First-principles data

1. GePb4Se3Te2 in Cm, monoclinic: HSE06 computed minimum vertical band gap 0.768 eV
2. sphalerite-type cadmium(II) selenide, at 4 GPa: GW (G₀W₀@PBE) computed minimum vertical band gap 1.442 eV [observed: CdSe (zincblende, F-43m) at ambient pressure: band gap = 1.7 eV (300 K)]
3. AgClInP in P3m1, trigonal, under biaxial strain of +4.5% in the (10-10) plane: HSE06@PBE computed minimum vertical band gap 1.321 eV
4. rhombohedral tungsten(IV) sulfide: GFN1-xTB (tight binding) computed minimum vertical band gap 2.160 eV [observed: smallest direct gap = 2.06 eV (3R, 77 K, A exciton transition energy, exciton binding not added)]
5. dolomite-type B2O6SnSr: LAK computed minimum vertical band gap 5.239 eV
6. GePbSSe in Pmn2_1, orthorhombic, +3% shear deformation between [001] and [100]: PBE computed minimum vertical band gap 0.488 eV
7. tetragonal perovskite barium metatitanate: GW (G₀W₀@LDA) computed minimum vertical band gap 3.808 eV [observed: smallest direct gap = 3.05 eV (298 K, optical absorption)]
8. PIN (Pb2InNbO6) in P4/mmm, tetragonal: PBE0@PBE computed minimum vertical band gap 3.961 eV
9. ordered Ge0.25Si0.75 in Cmcm, orthorhombic, +3% uniaxial strain parallel to [001]: r2SCAN computed minimum vertical band gap 0.509 eV
10. CsPbBr2Cl in P4/mmm, -2% biaxial strain in the (110) plane: GW (G₀W₀@PBE) computed minimum vertical band gap 2.034 eV [observed: unstrained CsPbBr2Cl (alloy, Pnma): band gap = 2.59 eV]
11. ordered MoS1.5Se0.5 in P3m1, trigonal, +0.5% uniaxial strain parallel to [1-100]: rev-vdW-DF2 computed minimum vertical band gap 1.307 eV
12. KPZn in P6_3/mmc, hexagonal, under biaxial strain of -1% in the (0001) plane: r2SCAN computed minimum vertical band gap 1.353 eV